Simulation summary

When TiNi3 in Pmmn is calculated with MS-PBEl, the mean atomic volume is 11 Å³ per atom. Experiment gives TiNi3 (P63/mmc) a volume of 11.67 Å³/atom (diffraction).